DFT (PBEsol) gives Co4VTa (space group F-43m) (uniaxial [001] strain of -2.4%) an average DOS within approximately ±0.2 eV of the Fermi level of 1.740 states/eV per atom, a spin polarization around the Fermi energy of -1.97 %, a maximum site-projected spin moment of 0.104 μ_B, an E(ε) − E(0) of 6.024 meV per atom and a uniaxial stress (tension positive) of -7.034 GPa.
GLLB-SC predicts that GeSiO4 (space group C2) (uniaxial [001] strain of +4.5%) (remark: doubtful) has a hole conductivity effective mass (directional harmonic mean) of 3.684 mₑ.
r2SCAN meta-GGA gives SnPbAu2O4 (space group P-3m1) an average DOS within approximately ±0.2 eV of the Fermi level of 0.353 states/eV per atom.
When ZnSe0.5Te0.5 (alloy, F-43m) is measured, the band gap is 2.3 eV. r2SCAN0+SOC predicts that Zn2SeTe (space group R3m) has a calculated smallest valence-to-conduction band gap at the same k-point of 2.075 eV.
r2SCAN meta-GGA gives rock-salt TaC (space group Fm-3m) an average DOS within approximately ±0.2 eV of the Fermi level of 0.304 states/eV per atom and a mean Fermi speed of 9.960 10⁵ m/s.
DFT (PBE) predicts that Li16Sb2N8O (space group R-3) (9 GPa) has a unit-cell parameter a of 5.831 Å, a cell parameter along the c axis of 24.74 Å, a D_calc of 3.300 g/cm^3, an average nearest-neighbor distance ⟨dNN⟩ of 1.959 Å, a shortest Sb–X distance (X in the first shell) of 2.002 Å and a maximum distance from Sb to its first-shell neighbors of 2.004 Å.
Experimentally, Al (phase not stated) has a band gap of 0 eV (a metal, no gap). r2SCAN+D3(BJ) gives bcc Al a calculated bandgap of 0.00 eV.
Measurements on InP (F-43m) find a shear modulus of 33 GPa and a Young's modulus of 86 GPa. Measurements on InP (P63mc) find a hole mass of 0.25 m_e (nanostructure, in the basal plane, magneto-photoluminescence up to 29 T). DFT (PBEsol) gives wurtzite InP (space group P6_3mc) a hole conductivity effective mass (directional harmonic mean) of 0.145 mₑ, a Voigt–Reuss–Hill shear modulus of 31.91 GPa, a Hill Young's modulus EH of 82.57 GPa, an elastic tensor component C11 of 113.0 GPa and an elastic tensor component C12 of 48.96 GPa.
WC predicts that cubic perovskite AlYO3 has a hole conductivity effective mass (directional harmonic mean) of 0.741 mₑ.
DFT (PBEsol) gives Al5In3N8 (space group P3m1) ([1-100]–[0001] shear strain: +1.5%) a hole conductivity effective mass (directional harmonic mean) of 0.596 mₑ, an E(ε) − E(0) of 0.575 meV per atom and a τ of 0.994 GPa.
PET-MAD-S 1.6 (machine-learned potential) predicts that Au4NCl (space group I-4m2) has a mean atomic volume of 18.5 Å3/atom.
In the lab, unstrained ZnS (P63mc) shows an electron mass of 0.28 m_e (experimental value quoted from Madelung's 1992 compilation). PBEsol+D3 predicts that wurtzite ZnS (+1.5% equibiaxial strain in (10-10)) has an average electron effective mass of 0.17 mₑ.